Simulation summary

Calculations on the rubidium gold telluride RbAu₃Te₂ [P3̄m1, no. 164] with DFT (PBEsol) yield a bulk modulus of 14 GPa.

Calculations on Ga2AlP2As [P-3m1] (at 1.5 GPa) with r2SCAN meta-GGA yield a volume of 17.0 Å³ per atom.

Calculations on the zirconium manganese oxide ZrMn₂O₆ [P3̄1m, no. 162] (at 5 GPa) with HSE06 hybrid DFT (remark: not the ground state) yield a lowest optical phonon at the zone centre (negative if imaginary) of 209.6 cm⁻¹.

With r2SCAN meta-GGA, we obtain for the lutetium yttrium oxide Lu₃YO₆ [P3m1, no. 156] (on the lattice of La3YO6) a mean distance to the nearest neighbour of 2.356 Å and a mean distance from the Lu site to its first shell of neighbours of 2.462 Å.

With WC, we obtain for the Rh-Pt-Al compound Rh₃PtAl₄ [Pmmm, no. 47] (at 6 GPa) a density of states within about 0.2 eV of the Fermi level of 0.267 states/eV per atom.

With AM05, we obtain for the zirconium bismuth antimonide Zr₂BiSb [R3m, no. 160] (-1.5% uniaxial strain along [0001]) a calculated band gap of 0.00 eV.

With HSE06 hybrid DFT, we obtain for the Ba-Pd-In-Sn compound BaPdInSn₂ [I4mm, no. 107] a lowest optical phonon at the zone centre (negative if imaginary) of 47.62 cm⁻¹.

With HSE06 hybrid DFT, we obtain for silicon(IV) oxide (SiO₂) [C2, no. 5] (-0.75% uniaxial strain along [100]) a calculated smallest direct gap of 7.546 eV. Experimentally, unstrained SiO2 (P42/mnm) has an optical gap of 8.75 eV (single crystal, 290 K, optical absorption threshold).

With DFT (PBEsol), we obtain for the Nb-Mo compound Nb₃Mo [Fm3̄m, no. 225] a density of states within about 0.2 eV of the Fermi level of 1.049 states/eV per atom, a mean Fermi velocity of 5.901 10⁵ m/s, a Drude plasma energy (mean over directions) of 8.758 eV and a resistivity times mean free path, ρλ (mean over directions) of 4.858 10⁻¹⁶ Ω m².

With optB86b-vdW, we obtain for the Sr-Au-Ga compound Sr₂Au₃Ga [Pmm2, no. 25] (remark: doubtful: it includes the strain energy of another functional's geometry) a formation energy of -0.71 eV per atom.

Calculations on GaIn₃SSeTe₂ [Cm, no. 8] (+6.75% shear strain between [001] and [010]) with HSE06+D3(BJ) yield a calculated smallest direct gap of 1.102 eV, an energy relative to the unstrained cell of 10.54 meV/atom and a shear stress of 1.690 GPa.

Calculations on the silver cadmium iridium hydride AgCdIrH₆ [F4̄3m, no. 216] with r2SCAN meta-GGA yield a volume of 9.3 Å³ per atom.